Calculations on Hf$_5$In$_3$ [P4/mmm] with r2SCAN meta-GGA yield a CIELAB lightness L* of 78, an a* coordinate in CIELAB color space of -1, a CIE b* of 4 and a C* value in CIELAB color space of 4.
With r2SCAN meta-GGA, we obtain for Y$_3$Rh$_3$Ga [Cmcm] a σ$_{abs}$/V for a small spherical nanoparticle in water at λ = 400–700 nm of 16 μm²/μm³ and a σ$_{abs}$/V for a small spherical nanoparticle in water at λ = 700–1350 nm of 5.6 μm²/μm³.
With r2SCAN meta-GGA, we obtain for CaZn$_9$Al$_2$ [I4$_1$/amd] a Fermi-level DOS projected onto Ca 3d orbitals (per eV per Ca atom) of 0.39, a Fermi-level DOS projected onto Zn 3d orbitals (per eV per Zn atom) of 0.009 and a Fermi-level DOS projected onto Al 3p orbitals (per eV per Al atom) of 0.26.
Calculations on Zr$_4$InSnC$_2$ [P$\bar{6}$m2] with r2SCAN meta-GGA yield a per-atom electron population of the occupied Zr(4d) states of 2.9, an occupied Zr 4d band centre relative to E$_F$ of -2.63 eV, a per-atom electron population of the occupied In(5s) states of 1.2, an occupied In 5s band centre relative to E$_F$ of -5.27 eV, a per-atom electron population of the occupied In(5p) states of 2.2 and an occupied In 5p band centre relative to E$_F$ of -2.27 eV.
Calculations on Sc$_2$Ru$_3$Si [P6$_3$/mmc] with r2SCAN meta-GGA yield an electronic density of states at the Fermi level N(E$_F$) of 0.65 per eV per atom.
With r2SCAN meta-GGA, we obtain for TaVGaC [P63mc] an average QTAIM charge of Ta of 1.29 e, an average QTAIM charge of V of 1.25 e, an average QTAIM charge of Ga of -0.64 e and an average QTAIM charge of C of -1.89 e.
Calculations on TlPb$_2$PuCl$_8$ [P2/m] with r²SCAN+U yield a ΔH$_f$ of -1.67 eV per atom.
Calculations on Mo$_2$SeS$_3$ [P$\bar{6}$m2] with HSE06 hybrid DFT yield a calculated energy band gap of 1.23 eV. Experimentally, Mo2SeS3 (alloy, P63/mmc) has an optical gap of 1.79 eV (1 layer, photoluminescence).
With r2SCAN meta-GGA, we obtain for the Mössbauer hyperfine parameters of 121Sb in ScMg$_2$Sb [P4/mmm] an isomer shift at Sb nuclei (InSb standard) of 1.28 mm/s, a Mössbauer quadrupole coupling of antimony of -5.54 mm/s, a principal component of the electric field gradient at the antimony site of 12.6 ×10²¹ V/m² and an EFG asymmetry parameter η at the Sb site of 0.03.
With r²SCAN+rVV10, we obtain for Ba$_3$MnUS$_6$ [R$\bar{3}$c] a m$_h$* (ab plane) of 17 m_e and a hole eff. mass (c direction) of 0.44 m_e.
Calculations on CaNiRuAs$_2$ [I$\bar{4}$m2] with r2SCAN meta-GGA yield a reflectance dip wavelength of 410 nm and a reflectivity at the bottom of the spectral dip of 34 %.
With r²SCAN+U, we obtain for CaU$_3$Ti$_8$O$_{24}$ [P$\bar{1}$] a magnetic moment of 0.11 μB per atom.